DFT results

Hf2ZrTiN2 in #38
functional: DFT-HSE06
average volume per atom: 14.7 A^3/atom

MnTeF in #156, on the lattice of MnSeF
functional: rVV10
remark: without LO-TO splitting
highest Γ-point phonon frequency: 277 1/cm

L12 Mn3Ge, -2% biaxial strain in the (001) plane
functional: DFT-HSE06
DOS near E_F (about ±0.2 eV): 0.590 states/eV per atom
spin polarisation near the Fermi level: -56.60 %
highest spin moment of any atom: 4.304 μB
experimental value: unstrained Mn3Ge (Pm-3m): ordered moment = 0.87 μB (powder, for Mn, saturation magnetisation per Mn)

CoAu2CuSn2 in Immm, +1.5% uniaxial strain along [100]
functional: DFT-r2SCAN
remark: not the ground state
DOS near E_F (about ±0.2 eV): 0.432 states/eV per atom
spin polarisation near the Fermi level: -34.31 %
highest spin moment of any atom: 1.890 μB

Cu2SiS3 in Cmc21, +2.25% biaxial strain in the (010) plane, other dimensions held
functional: r²SCAN+D3(BJ)
calculated band gap E_g: 1.40 eV
experimental value: unstrained Cu2SiS3 (Cc): band gap = 2.56 eV (powder)

LaSCl in #62
functional: DFT-PBEsol
average volume per atom: 22.9 A^3/atom
experimental value: LaSCl (Pbcm): volume = 28.01 Å³/atom (diffraction)

Cs2LiRhBr6 in P-3m1
functional: DFT-PBEsol
average electronic part of the relative permittivity: 3.858
static refractive index n(0) averaged over directions: 1.964

GaBNP in #156, at 8 GPa
functional: DFT-r2SCAN
softest optical mode frequency at q = 0 (negative if unstable): 168.4 1/cm
lattice thermal conductivity at room temperature, averaged over x, y and z: 181.8 W m-1 K-1
phonon thermal conductivity perpendicular to the c-axis at room temperature: 212.4 W m-1 K-1
c-axis phonon thermal conductivity κ_ph at room temperature: 120.5 W m-1 K-1
average κ_L at room temperature (isotopically pure): 197.6 W m-1 K-1

BaAl2O4 in #182, +1.5% uniaxial strain along [0001]
functional: rigid-ion Morse (force field)
average volume per atom: 14.9 A^3/atom
experimental value: unstrained BaAl2O4 (P6322): volume = 14.82 Å³/atom (diffraction)

MgCdVO4 in Cm
functional: DFT-r2SCAN
average volume per atom: 12.3 A^3/atom

HfTe in #187
functional: PET-OMAD-S (machine-learned potential)
remark: without LO-TO splitting
highest Γ-point phonon frequency: 190 1/cm

RhCd in #198
functional: HSE03
calculated band gap E_g: 0.00 eV

TiAuAl2 in #123
functional: DFT-PBEsol
bulk resistivity at room temperature: 13.2 μΩ-cm

SbAlPAs in #9, on the lattice of TlAlPAs
functional: DFT-HSE06
DOS near E_F (about ±0.2 eV): 0.168 states/eV per atom

In2CuGa3O6 in #12, +3% biaxial strain in the (001) plane, other dimensions held
functional: DFT-r2SCAN
mean nearest-neighbour (NN) spacing: 2.031 angstrom
minimum distance from O to its nearest neighbors: 1.972 angstrom
distance from O to its farthest first-shell neighbor: 2.255 angstrom

SrAuGe3 in #107
functional: optB88-vdW
softest optical mode frequency at q = 0 (negative if unstable): 59.81 1/cm

Mo2TiS3Se3 in #156, on the lattice of Hf2TiS3Se3
functional: DFT (LDA)
DOS near E_F (about ±0.2 eV): 0.523 states/eV per atom

SrLiAs in P-6m2
functional: PET-OMat-S (machine-learned potential)
formation enthalpy: -0.94 eV per atom

Ta2SiP3 in #115, on the lattice of Hf2SiP3
functional: DFT-HSE06
DOS near E_F (about ±0.2 eV): 0.194 states/eV per atom

In2Al3N5 in #160, at 10 GPa
functional: DFT-r2SCAN
average volume per atom: 11.8 A^3/atom

NbWSnP in #44
functional: r²SCAN+D3(BJ)-ATM
formation enthalpy: -0.18 eV per atom

CsLi5Bi2 in P3m1
functional: DFT-r2SCAN
remark: without LO-TO splitting
highest Γ-point phonon frequency: 429 1/cm

LaPdGe2Si in #107
functional: DFT (LDA)
DOS near E_F (about ±0.2 eV): 0.261 states/eV per atom

VIr in #141, on the lattice of TaIr
functional: r²SCAN+rVV10
DOS near E_F (about ±0.2 eV): 0.989 states/eV per atom
⟨v_F⟩: 2.801 10⁵ m/s